Computed values

formula & space group & case & method & theoretical energy gap [eV] & measured \\
\hline
PtCu3Zn & C2/m & (100) surface, 8.2 Å film & HSE06 & 0.00 & - \\
WO2 (tungsten(IV) oxide) & Fm-3m, #225 & (1 1 1) surface, slab thickness = 14.1 Å & HSE12s & 0.00 & - \\
Nb3MoRu2 & - & film, in (010) orientation,, ≈13-Å-thick layer, film plane {110} in the underlying cubic frame & HISS & 0.00 & - \\
(11-20) Sc6ReO12 surface & R-3, #148 & slab thickness = 9.2 Å & HSE06 & 1.86 & - \\
Pb3SnS4 & P21/m & (010) surface, 6.2 Å film & HSE06 & 1.21 & - \\
(1 0 0) MgZn2Se2Te surface & Imm2, #44 & slab thickness = 8.3 Å & HSE06 & 3.07 & - \\
ordered In0.25Al0.625Ga0.125Se0.5S0.5 & Cm, #8 & - & HSE06+D3 & 1.82 & - \\
(1 1 0) In3P2Sb surface & Cmc21, #36 & slab thickness = 4.2 Å & HISS+SOC & 2.70 & - \\
Pd (palladium) & Cmcm, #63 & - & r2SCAN+D3(BJ)-ATM & 0.00 & Pd (phase not stated): band gap 0 eV (a metal, no gap) \\
(1 0 0) Au3Ag2Sn2 surface & C2/m, #12 & slab thickness = 9.9 Å & HSE06 & 0.00 & - \\
(10-10) Sc3Pd2In3 surface & P-62m, #189 & slab thickness = 19.2 Å & HISS & 0.00 & - \\
Y2Ru4BCP2 & C2/m, #12 & - & HSE06 & 0.00 & - \\
(10-10) Pt2PdTe6 surface & P-31m, #162 & slab thickness = 12.1 Å & HSE06 & 0.00 & - \\
(1 0 0) Bi2Se2Te surface & Immm, #71 & slab thickness = 10.6 Å & HSE06 & 0.81 & bulk Bi2Se2Te (alloy, R-3m): band gap 0.25 eV (ARPES at 10-80 K) \\
(1 0 0) LaPdGeP surface & P4/nmm, #129 & slab thickness = 12.5 Å & PBEsol & 0.00 & - \\
(1 1 0) ordered Ba0.5Ca0.5Au surface & Fm-3m, #225 & slab thickness = 8.0 Å & HSE06 & 0.00 & - \\
(10-10) LaScNi2Sn2 surface & P-3m1, #164 & slab thickness = 11.5 Å & r2SCAN & 0.00 & - \\
Au3Ag4In2 & C2/m & (001) surface, 8.2 Å film & r2SCAN+SOC & 0.00 & - \\
Cu4In5Sn3 & I-42m, #121 & - & HSE12s & 0.00 & - \\
Sc2InN3 & C2/c, #15 & - & HSE06 & 2.51 & - \\
AlB3N2P2 & Cm, #8 & free-standing 2D crystal, 2L & HSE12 & 2.83 & - \\
Fe2CoPtNi2 & P4mm, #99 & - & HISS & 0.00 & - \\
NaRhS2 & P-3m1, #164 & - & HSE06 & 2.11 & - \\
Mn (manganese metal) & P63/mmc, #194 & (0001) surface, slab thickness = 9.9 Å & vdW-DF2 & 0.00 & bulk Mn (phase not stated): band gap 0 eV (a metal, no gap) \\
HfTaS3Se & Pm & sheet, 2 layers & r2SCAN & 0.00 & - \\
rock salt scandium monophosphide & Fm-3m, #225 & - & WC & 0.00 & band gap 1.1 eV \\
ordered K0.25Na1.75O & P3m1, #156 & - & B3PW91 & 2.13 & - \\
ZrTaSn2Se8 & P2/m, #10 & - & rMS-RPBEl & 0.00 & - \\
La3Cr2N6 & I4/mmm, #139 & - & vdW-DF & 0.00 & - \\
(0 0 1) AgCu2Al surface & Pmmn, #59 & slab thickness = 14.0 Å & HISS & 0.00 & - \\
ZrMn2B2 & I4/mmm & (100) surface, 10.1 Å film & HISS & 0.00 & - \\
BeHg3S4 & Amm2 & - & r2SCAN50 & 3.65 & - \\